Simulation summary

At the r²SCAN+rVV10 level, orthorhombic Sr2CuZn2 (space group Cmcm) shows a volume of 26.2 Å³ per atom.
At the vdW-DF3-opt2 level, trigonal La2PI2 (space group P-3m1) shows a volume of 34.6 Å³ per atom.
According to r2SCAN meta-GGA, monoclinic Ra7Co6O19 (space group C2/m) has a volume of 13.9 Å³ per atom.
According to r2SCAN meta-GGA, trigonal ZrCo3Ga2 (space group P-3m1) has a volume of 13.2 Å³ per atom.
At the r2SCAN meta-GGA level, pyrochlore In2Ge2O7 shows a volume of 10.5 Å³ per atom. When In2Ge2O7 (C2/m) is measured, the volume is 12.73 Å³/atom (300 K, diffraction).
At the r²SCAN+rVV10 level, CsHgSbSe3 (space group Cmc21) shows a volume of 31.8 Å³ per atom.
According to HSE06+D3, Zn2GeSe4 (space group I-42m) has a volume of 23.4 Å³ per atom.
At the r2SCAN meta-GGA level, monoclinic Rh2AuSn4 (space group C2/m) shows a volume of 20.8 Å³ per atom.
According to r²SCAN+rVV10, orthorhombic ZnGeN2 (space group Pna21) has a volume of 11.3 Å³ per atom. As measured, it has a volume of 11.40 Å³/atom (diffraction).
According to r²SCAN+rVV10, monoclinic Zn2Si2SbAs3 (space group C2) has a volume of 22.6 Å³ per atom.
According to r²SCAN+U, rhombohedral Ni3TeO6 (space group R3) has a volume of 10.4 Å³ per atom. As measured, Ni3TeO6 (R3) has a volume of 10.34 Å³/atom (diffraction).
According to r2SCAN meta-GGA, tetragonal TmCuSb2 (space group P4/nmm) has a volume of 22.2 Å³ per atom.